Computed values

PET-OMat-S (machine-learned potential) gives GeWO₅ [Amm2] a Debye temperature from elastic wave velocities of 505.1 K.
DFT (r2SCAN) gives marcasite-type RuP2 [Pnnm] a Debye temperature from elastic wave velocities of 668.7 K.
DFT (r2SCAN) gives 2H-SiGe a Debye temperature from elastic wave velocities of 478.2 K.
DFT (PBEsol) predicts that MnS (manganese monosulfide) [Fm3̄m] (remark: not the ground state) has a Debye temperature from elastic wave velocities of 414.5 K. Experimentally, it has a Debye temperature of 299 K (NaCl type, 298 K, diffraction, X-ray Debye-Waller factors).
DFT (PBE) predicts that ZrSi [Cmmm] (on the lattice of TiSi) has a Debye temperature from elastic wave velocities of 518.1 K.
r²SCAN+D3(BJ)-ATM gives HfSi₃O₈ [P2/m] a Debye temperature from elastic wave velocities of 863.3 K.
GFN1-xTB (tight binding) predicts that AlGa₅PAs₅ [Pm] has a Debye temperature from elastic wave velocities of 290.0 K.
DFT (PBE) predicts that intermetallic TiW₂ [I4/mmm] has a Debye temperature from elastic wave velocities of 268.9 K.
DFT (PBEsol) gives the magnesium zinc selenide MgZnSe₂ [P3m1] a Debye temperature from elastic wave velocities of 245.5 K.
WC predicts that intermetallic CoNiAu₂Sn₄ [C2/m] has a Debye temperature from elastic wave velocities of 250.8 K.
DFT-LDA gives wurtzite aluminium arsenide a Debye temperature from elastic wave velocities of 389.4 K. Measurements on AlAs (cubic, F-43m) find a Debye temperature of 417 K (300 K).
BLYP+D3(BJ) gives the magnesium cadmium zinc selenide Mg₂CdZnSe₄ [P3m1] a Debye temperature from elastic wave velocities of 214.3 K.
PET-OMat-S (machine-learned potential) gives the hafnium vanadium oxide HfVO₄ [Pmn2₁] a Debye temperature from elastic wave velocities of 393.6 K.
DFT (PBEsol) gives L12 Ni₃Mn a Debye temperature from elastic wave velocities of 516.2 K.
MACE-MPA-0 (machine-learned potential) gives intermetallic AgZn [R3̄m] a Debye temperature from elastic wave velocities of 219.8 K. As measured, AgZn (Pm-3m) has a Debye temperature of 217.1 K (polycrystal, calorimetric, adiabatic calorimetry).
DFT (PBE) gives SnSiC2 [I-42d] a Debye temperature from elastic wave velocities of 673.7 K.
DFT (PBEsol) gives In2GaAlS6 [P-6m2] a Debye temperature from elastic wave velocities of 327.2 K.
optB88-vdW gives bcc elemental iron [Im3̄m] a Debye temperature from elastic wave velocities of 487.3 K. When Fe (Im-3m) is measured, the Debye temperature is 467 K (bulk Fe, approximate value).
r²SCAN+rVV10 predicts that In3PAs2 [P3m1] has a Debye temperature from elastic wave velocities of 263.3 K.
PET-MAD-S 1.6 (machine-learned potential) gives Al₈P₃As₅ [Cm] (Cm atomic arrangement with 46% mixed pairs) a Debye temperature from elastic wave velocities of 427.4 K.
DFT-LDA gives GaInPSb [Pmm2] a Debye temperature from elastic wave velocities of 274.1 K.
DFT (PBEsol) predicts that Mg₃SeTe₂ [P3m1] has a Debye temperature from elastic wave velocities of 197.7 K.
DFT (r2SCAN) gives PdSe (palladium monoselenide) [P4₂/mmc] a Debye temperature from elastic wave velocities of 169.1 K.
DFT (PBE) gives M-type yttrium orthotantalate a Debye temperature from elastic wave velocities of 432.7 K.
MACE-MPA-0 (machine-learned potential) predicts that NiSiN2 [P3m1] has a Debye temperature from elastic wave velocities of 518.0 K.
DFT (r2SCAN) gives the yttrium scandium aluminum nitride YSc₂AlN₄ [R3̄m] a Debye temperature from elastic wave velocities of 774.6 K.
DFT-LDA predicts that the magnesium cadmium zinc oxide MgCdZn₂O₄ [Pmm2] has a Debye temperature from elastic wave velocities of 360.1 K.
DFT (PBE) gives KGaF₄ (potassium tetrafluorogallate) [I4̄m2] a Debye temperature from elastic wave velocities of 204.7 K.
DFT (PBEsol) gives Au3Zn [R-3m] a Debye temperature from elastic wave velocities of 183.4 K.
PET-OMAD-S+D3(BJ) (machine-learned potential) predicts that the indium aluminum nitride In₃AlN₄ [Pmm2] has a Debye temperature from elastic wave velocities of 426.7 K.
PET-OMat-S (machine-learned potential) gives In4GaP2Sb3 [R3m] a Debye temperature from elastic wave velocities of 219.0 K.
DFT (PBE) gives WN (tungsten mononitride) [P6₃mc] a Debye temperature from elastic wave velocities of 333.5 K.